Calculated properties

formula & space group & system & theory & remark & result & expt. \\
\hline
La1 Lu1 O6 Y2 & #6 & - & r2SCAN & doubtful & hole eff. mass (directional harmonic avg.) 1.182 m_0 & - \\
Co1 Ni3 Si4 & #146 & - & MS2 & - & calculated energy band gap 0.00 eV & - \\
Al3 B1 Sb4 & #115 & - & PET-MAD-S 1.6 (machine-learned potential) & - & bulk modulus K 59 GPa & - \\
ordered Cd$_{0.25}$Mg$_{0.75}$O & #38 & - & PBEsol & - & mean atomic volume 13.5 Å³ per atom & - \\
Ag1 Th2 & #140 & - & SevenNet-l3i5 (machine-learned potential) & - & mean atomic volume 28.3 Å³ per atom & volume 28.06 Å³/atom (diffraction) \\
TaNbV2O8 & P-1 & no spin & r2SCAN & - & DOS near E$_F$ (about ±0.4 eV) 0.757 states/eV per atom & - \\
BaTiO3 & Amm2 & - & HSE06 & - & calculated energy band gap 3.55 eV & BaTiO3 (tetragonal, P4mm): band gap 3.3 eV \\
ordered Hf$_{0.5}$Zr$_{0.5}$O$_2$ & #7 & - & SCAN & doubtful & hole eff. mass (directional harmonic avg.) 2.438 m_0 & - \\
O6 Pb1 Sc2 Sr1 & #123 & - & MACE-MPA-0 (machine-learned potential) & - & elastic constant C$_{44}$ 29.24 GPa & - \\
Ge3SiO8 & R-3 & - & PBE+D3 & - & hole eff. mass (directional harmonic avg.) 0.805 m_0 & - \\
ZnPbSSe & R3m & - & PBE0 & - & calculated direct gap E$_g$,dir 1.828 eV & - \\
Co9 Mg5 P7 & #174 & uniaxially strained by +2% along [0001] & PET-OMat-S (machine-learned potential) & - & strain energy 2.035 meV atom⁻¹; uniaxial stress σ (positive in tension) 2.672 GPa & - \\
ordered Zr$_{0.5}$Ti$_{0.5}$O$_2$ & #115 & - & LDA & - & calculated energy band gap 2.35 eV & Zr0.5Ti0.5O2 (alloy, Pbcn): band gap 3.65 eV (diffuse reflectance at room temperature) \\
Al3 N4 Y1 & #156 & - & PBEsol & - & electron effective mass 0.31 m_0 & - \\
C2 Si1 Zr1 & #115 & - & PBEsol & - & crystallographic density D$_x$ 4.535 g/cm³; mean NN distance 1.995 Å; a 3.293 Å; cell length c 4.841 Å; average nearest-neighbor distance at the 4-coordinate Zr site 2.157 Å & - \\
CsBe3FeF9 & P1 & - & PBE+U & - & magnetization M 0.29 μB/atom & - \\
AlB4P5 & R3m & - & PBE & - & calculated energy band gap 0.00 eV & - \\
Co3Ir2Si10 & R-3m & - & r2SCAN & - & mean atomic volume 13.6 Å³ per atom & - \\
Ni3PdGeSi3 & Pm & - & LDA & - & formation energy -0.54 eV atom⁻¹ & - \\
Li1 O4 P1 Zn1 & #82 & - & GLLB-SC & - & hole eff. mass (directional harmonic avg.) 3.509 m_0 & - \\
Ca1 O6 Sr1 Ti2 & #121 & under biaxial strain of -3.6% in the (001) plane & HSE06 & - & calculated energy band gap 3.83 eV & - \\
Se & #152 & P = 1.5 GPa & PBE+D3(BJ) & - & calculated energy band gap 0.26 eV & Se (gray, helical chains, P3121) at ambient pressure: band gap 1.84 eV \\
Fe2GeS2Se & Pc & -1.6% uniaxial strain along [001] & PBEsol & - & a 5.692 Å; lattice parameter b 5.634 Å; cell length c 5.619 Å; crystallographic density D$_x$ 6.500 g/cm³; mean NN distance 2.209 Å; minimum distance from S to its nearest neighbors 2.116 Å & - \\
CdHgS2 & Cm & - & HSE06@PBE & - & calculated energy band gap 1.18 eV & - \\
Si3Ge2Sn & P3m1 & - & GFN1-xTB (tight binding) & - & elastic constant C$_{44}$ 24.80 GPa; ν$_H$ 0.325; empirically predicted hardness H$_V$ 4.032 GPa; longitudinal sound speed in the polycrystalline material 5.098 km/s; S-wave velocity of the polycrystalline material 2.594 km/s; Debye temperature from elastic constants 298.9 K & - \\
Ru & - & under biaxial strain of -2.4% in the (11-20) plane & PBEsol & - & DOS near E$_F$ (about ±0.2 eV) 0.751 states/eV per atom; avg. Fermi velocity v$_F$ 6.832 10⁵ m/s; strain energy 38.04 meV atom⁻¹; avg. in-plane stress (+ = tension) -19.30 GPa & - \\
Zr3TiN4 & Pmmm & -0.8% biaxial strain in the (010) plane & PBE & - & a 3.172 Å; lattice parameter b 4.546 Å; cell length c 6.343 Å; crystallographic density D$_x$ 6.854 g/cm³; mean NN distance 2.223 Å; minimum distance from Zr to its nearest neighbors 2.222 Å & - \\
RuRhTi2 & P4/mmm & on the lattice of RuRhAl2 & PBEsol & - & mean NN distance 2.573 Å; average nearest-neighbor distance at the 8-coordinate Ti site 2.573 Å & - \\
La2RuAlO6 & P4/mmm & at 8 GPa & LDA & - & volume change -3.221 % & - \\
Al2 Ga1 N1 P2 & #119 & - & PET-OMAD-S (machine-learned potential) & - & formation energy -0.60 eV atom⁻¹ & - \\
WMoSe4 & Pmmn & +0.5% biaxial strain in the (010) plane & PBE & doubtful: the k-points may have missed a band edge, or a crossing of bands & electron effective mass 0.75 m_0 & - \\
In1 Nb1 O6 Sn2 & #123 & - & SevenNet-0 (machine-learned potential) & - & minimum optical phonon frequency ω$_{min}$ at the Γ point (imaginary modes negative) -270.1 1/cm & - \\